crystal	space group	case	theory	remark	result	measured
ordered YTa₀.₅Nb₀.₅O₄	C222	-	PBEsol	doubtful: the cell and its end members may not have kept one structure	energy of mixing from YNbO4 and YTaO4 in the I-4m2 structure 0.338 meV/atom	-
ordered MoS₀.₂₅Se₁.₇₅	Pm	-	LDA	-	theoretical widest gap near the Fermi level 0.794 eV; theoretical gap between filled and empty levels 0.794 eV	-
ZrV₂	I4₁/amd	Ta substitutional on Zr, 25% Ta doping, +2.4% biaxial strain in the (001) plane	PBEsol	-	lattice constant a 5.253 Å; lattice constant c 6.906 Å; mean distance from the doped site to its 16 nearest neighbours 3.015 Å; change in volume per atom -1.452 %	-
TaW₃N₄	C2	neutral missing N atom (next to 1 Ta and 5 W), 24-atom supercell, referenced to the pure elements	PBE	-	defect formation energy 0.28 eV	-
hexagonal Laves phase CaMg₂	-	neutral missing Mg atom (6-fold site), 36-site supercell	r²SCAN+D4	-	density of states within about 0.4 eV of the Fermi level 0.612 states/eV per atom	-
gray antimony (Sb)	-	(11-20) surface plane, 6.5 Å slab	PET-MAD-S 1.6 (machine-learned potential)	-	surface energy 0.62 J/m2	-
CuAu-ordered In₀.₅Ga₀.₅Sb	-	-	LDA	-	density 5.787 g/cm³; mean distance to the nearest neighbour 2.682 Å; mean distance from In to its 4 nearest neighbours 2.776 Å; mean distance from Ga to its 4 nearest neighbours 2.651 Å	-
hexagonal zinc telluride	P6₃mc	(11-20) surface plane, 10.7 Å slab	AM05	-	ionization energy 5.21 eV	ZnTe (cubic): ionisation energy = 5.76 eV (298 K, photoelectric threshold)
InGa₅P₃Sb₃	Pm	-	PET-OMat-S (machine-learned potential)	-	shear modulus (Hill average) 33.74 GPa; Young's modulus (Hill average) 83.77 GPa; highest zone-centre vibration of the computed cell 338.7 cm⁻¹	-
YPtBi	F-43m	neutral Bi vacancy, 24-atom cell	r²SCAN	-	mean outward shift of the defect site's first shell of neighbours 0.098 Å; largest shift of a host atom 0.098 Å	-
molybdenum	-	(110) surface plane, 13.4 Å slab	PBE+rVV10L	doubtful: it includes the strain energy of another functional's geometry	surface energy 3.24 J/m2	Mo (bcc, Im-3m): mean surface energy = 2.2 J/m²
GeBi2Te4	R3m	As substituting for Te (next to 6 Bi), 6.25% As	rVV10	-	theoretical widest gap near the Fermi level 0.319 eV; theoretical gap between filled and empty levels 0.000 eV	undoped GeBi2Te4 (R-3m): band gap = 0.18 eV
Ta₃Ga₂	P4/mbm	-	PBE	-	density of states within about 0.4 eV of the Fermi level 0.355 states/eV per atom	-
HfWN₂	P-3m1	-	SevenNet-0 (machine-learned potential)	-	shear modulus (Hill average) 109.1 GPa; Young's modulus (Hill average) 300.7 GPa; elastic constant C11 553.5 GPa; elastic constant C12 342.9 GPa; elastic constant C13 290.5 GPa; elastic constant C33 759.0 GPa	-
cadmium telluride	-	(110) surface plane, 9.2 Å slab	PBE	-	ionization energy 5.25 eV	ionisation energy = 5.8 eV ((110) face)
L12 MnNi₃	-	(111) surface plane, 8.2 Å slab	RPBE	doubtful: it includes the strain energy of another functional's geometry	surface energy 1.77 J/m2	-
MgSc3Ag4	Im-3m	-	PBE	doubtful: the average over energy may be far from the value at the Fermi level itself, and can even change the other way	density of states within about 0.4 eV of the Fermi level 0.870 states/eV per atom	-
rocksalt nickel monoxide	-	-	optB86b-vdW	not the ground state; doubtful	density of states within about 0.2 eV of the Fermi level 0.818 states/eV per atom; mean Fermi velocity 3.385 10⁵ m/s; largest spin moment on one atom 1.153 μB	ordered moment = 1.8 μB (for Ni, neutron diffraction)
SrCaPbTiO₆	I-4	-	MACE-MPA-0 (machine-learned potential)	-	energy of mixing from Sr2PbTiO6 and Ca2PbTiO6 in the I4/m structure -1.849 meV/atom	-
Co	-	(0001) film, about 10 Å thick, with Ni for the outermost Co	PBEsol	-	work function 5.12 eV	-
Ga3PAsSb	P3m1	Te substituting for Sb, 1 in 4	PBEsol	-	substitution energy 0.19 eV	-
Hf2ZrSn3Se12	-	sheet	PBE	-	energy of formation -0.79 eV/atom	-
MgC₄H₄O₄	C2	neutral H interstitial, 26-atom supercell, referenced to the pure elements	r²SCAN	doubtful: it includes the strain energy of another functional's geometry	defect formation energy 2.19 eV	-
Ti₂AgLi	P4mm	-	PBE	-	density of states within about 0.4 eV of the Fermi level 0.602 states/eV per atom	-